Computed values

## rhombohedral S (R-3), at 0.5 GPa
r2SCAN+D3(BJ) results
remark: without LO-TO splitting
highest zone-center phonon: 475 cm-1
lab value: S (R-3) at ambient pressure: highest zone-centre phonon = 471 cm⁻¹ (183 K, Raman)

## ordered GaTe₀.₅Se₀.₂₅S₀.₂₅ (R3m)
PET-OMAD-S+D3(BJ) (machine-learned potential) results
remark: without LO-TO splitting
highest zone-center phonon: 303 cm-1

## Bi₂GaGe (Fm-3m)
SevenNet-l3i5 (machine-learned potential) results
remark: without LO-TO splitting
highest zone-center phonon: 78 cm-1

## ordered InP₀.₂As₀.₆Sb₀.₂ (Imm2)
PET-OMAD-S (machine-learned potential) results
remark: without LO-TO splitting
highest zone-center phonon: 290 cm-1

## S₃SiTl₂ (C2/m)
SG4 results
remark: without LO-TO splitting
highest zone-center phonon: 557 cm-1

## Al₆N₅Sb (R3)
PBEsol results
remark: without LO-TO splitting
highest zone-center phonon: 678 cm-1

## BePb₄S₄Te (I4/m)
MACE-MPA-0 (machine-learned potential) results
remark: without LO-TO splitting
highest zone-center phonon: 241 cm-1

## Hf2Co6C (Fm-3m)
PBEsol results
remark: without LO-TO splitting
highest zone-center phonon: 658 cm-1

## Ba2Co3P3 (Immm)
MACE-MPA-0 (machine-learned potential) results
remark: without LO-TO splitting
highest zone-center phonon: 537 cm-1

## Mg2YTaO6 (R3)
PBEsol results
remark: without LO-TO splitting
highest zone-center phonon: 750 cm-1

## MgAuCl3 (R-3)
PET-OMAD-S (machine-learned potential) results
remark: without LO-TO splitting
highest zone-center phonon: 320 cm-1

## Ir₃Co₄Ag intermetallic (Cm)
PET-OMat-S (machine-learned potential) results
remark: without LO-TO splitting
highest zone-center phonon: 291 cm-1